{"formula": "cubic NaTaO3", "sg": "Pm-3m", "experiment": "NaTaO3 (orthorhombic, Pnma): band gap 4.1 eV (direct)", "xc": "PBE", "calculated smallest direct gap [eV]": 3.225}
{"formula": "zircon-type bismuth vanadate", "case": "at 9 GPa", "xc": "WC", "calculated smallest direct gap [eV]": 2.098}
{"formula": "Ag2YAuCl6", "sg": "Fm-3m", "case": "on the lattice of K2YAuCl6", "xc": "WC", "calculated smallest direct gap [eV]": 0.709}
{"formula": "24R-silicon carbide", "sg": "R3m", "experiment": "SiC (3C, F-43m): smallest direct gap 6.0 eV (298 K)", "xc": "GFN1-xTB (tight binding)", "calculated smallest direct gap [eV]": 2.834}
{"formula": "GeSi₅", "sg": "Pmma", "case": "-0.8% uniaxial strain along [010]", "xc": "PBE", "calculated smallest direct gap [eV]": 0.634}
{"formula": "Ti₂Si₃C₅", "sg": "P3m1", "case": "-1% uniaxial strain along [0001]", "xc": "r²SCAN", "calculated smallest direct gap [eV]": 1.504}
{"formula": "Na₆S₅O", "sg": "P31m", "case": "+3.6% biaxial strain in the (0001) plane", "xc": "RPBE", "calculated smallest direct gap [eV]": 1.140}
{"formula": "cadmium chloride", "sg": "R3̄m", "experiment": "band gap 6.4 eV (single crystal, near-normal-incidence reflectance)", "xc": "RPBE+D3", "calculated smallest direct gap [eV]": 3.716}